crystal  symmetry  case  method  result  measured
Zr2V2FeCo  Amm2, no. 38  -  r2SCAN  largest atomic moment 2.37 μB; magnetisation 0.00 T; size of the spin polarisation at Fermi level 0.00 %  -
Th5Tc3  P63/mcm, no. 193  (11-22) surface  r²SCAN+rVV10  surface energy 1.38 J/m²  -
PbSnO4  Cmmm, no. 65  -  the study of doping limits (r²SCAN, against HSE06's band edges)  n-type doping limit below the conduction-band bottom -2.43 eV  -
Mg3MnTe4  P-4m2, no. 115  neutral Mn vacancy  r²SCAN+rVV10  change of the net moment by a vacancy 3 μB  -
Na3GeTe3  P21/c, no. 14  -  DD-RSH-CAM with spin-orbit coupling  calculated excess of the least direct gap over the band gap by DD-RSH-CAM 0.00 eV  -
SnO (tin monoxide)  Cmce, no. 64  -  HSE06  calculated least direct gap 2.44 eV  SnO (P4/nmm): smallest direct gap 2.5 eV
ordered Mg0.25Zn0.75Te  P-4m2, no. 115  -  G0W0 with spin-orbit coupling  calculated band gap 2.57 eV  Mg0.25Zn0.75Te (alloy, F-43m): band gap 2.4 eV (UV-vis-NIR transmittance)
Ti4Ta2C5  C2/m  -  r²SCAN, quasi-harmonic to first order  mean linear thermal expansion at 300 K by r2SCAN 5.1 10⁻⁶/K; mean linear thermal expansion from 300 to 1000 K by r2SCAN 6.4 10⁻⁶/K; mean Grüneisen parameter at 300 K by r2SCAN 1.32; thermal pressure coefficient at 300 K by r2SCAN 3.44 MPa/K  -